Simulation summary

DFT-PBEsol gives CdIn$_{4}$Sb$_{4}$S (space group R3m, no. 160) a min. optical phonon freq. at Γ (imag. as negative) of 23.79 1/cm, an average lattice thermal conductivity at room temperature of 4.187 W/m·K, a κ$_{lat}$ ⊥ c at room temperature of 4.392 W/m·K and a directionally averaged lattice thermal conductivity at room temperature without isotope scattering of 4.202 W/m·K.
DFT-r2SCAN gives CuAuO$_{2}$ (space group R$\bar{3}$m, no. 166) a mean density of states in a window of roughly ±0.2 eV centred on E$_{F}$ of 0.467 states/eV per atom and a mean carrier speed at the Fermi energy of 3.452 10⁵ m/s.
DFT-r2SCAN gives ZnSnBi$_{2}$ (space group I$\bar{4}$2d, no. 122) (+1.5% uniaxial strain along [001]) an atomic volume of 35 Å^3/atom.
DFT-r2SCAN gives Li$_{2}$AlBSe$_{4}$ (space group I$\bar{4}$, no. 82) a calculated density of 3.710 g/cm³, a mean nearest-neighbor separation of 2.240 angstrom, a unit-cell parameter a of 5.781 angstrom, a c of 9.846 angstrom and an average nearest-neighbor distance at the 4-coordinate Li site of 2.562 angstrom.
DFT (LDA) predicts that Li$_{2}$HfCl$_{6}$ (space group R$\bar{3}$, no. 148) has an ε(0) of 8.
DFT-PBEsol predicts that In$_{5}$N$_{3}$Sb$_{2}$ (space group R$\bar{3}$m, no. 166) has a calculated density of 7.846 g/cm³, a mean nearest-neighbor separation of 2.607 angstrom, a unit-cell parameter a of 3.325 angstrom, a c of 57.01 angstrom and an average nearest-neighbor distance at the 6-coordinate Sb site of 3.258 angstrom.
mTASK gives FeO2 (space group P42nm) (+0.8% uniaxial strain along [100]) a magnetic moment of 0.0 μ_B/atom.
DFT-PBEsol gives BeCdGe$_{2}$As$_{4}$ (space group I$\bar{4}$, no. 82) (-2% uniaxial strain along [001]) an atomic volume of 22 Å^3/atom.
B1WC predicts that Be$_{4}$SeO$_{7}$ (space group F$\bar{4}$3m, no. 216) has a calculated band gap of 1.7 eV.
DFT-r2SCAN predicts that Co2NiSi3P6 (space group C2) (at 4 GPa) has a min. optical phonon freq. at Γ (imag. as negative) of 52.09 1/cm.
HSE12 gives TaNbTe$_{2}$ (space group P$\bar{6}$2m, no. 189) a mean density of states in a window of roughly ±0.4 eV centred on E$_{F}$ of 0.507 states/eV per atom and a maximum phonon frequency at Γ (simulation cell) of 247.9 1/cm.
DFT-HSE06 predicts that scheelite-type LuVO4 (space group I41/a) has a calculated band gap of 4.3 eV. When LuVO4 (I41/amd) is measured, the band gap is 3.79 eV (normal-incidence reflectance maximum).
HISS predicts that WPt$_{3}$ (space group Pm$\bar{3}$m, no. 221) (on the lattice of WNi3) has a calculated band gap of 0.0 eV.
DFT-r2SCAN predicts that TaSi (space group Pnma) (remark: without LO-TO splitting) has an ω$_{max}$(Γ) of 449 1/cm.
DFT-r2SCAN predicts that Ag2BeSiS4 (space group I-4) (constrained to the BeAg2GeS4 lattice) has a mean nearest-neighbor separation of 2.258 angstrom and an average nearest-neighbor distance at the 4-coordinate Si site of 2.152 angstrom.
r2SCAN+D3(BJ) gives HfSeTe (space group P3m1, no. 156) a unit-cell parameter a of 3.863 angstrom, a c of 6.510 angstrom, a calculated density of 7.601 g/cm³, a mean nearest-neighbor separation of 2.739 angstrom and an average distance from Hf to its 6 nearest neighbors of 2.775 angstrom.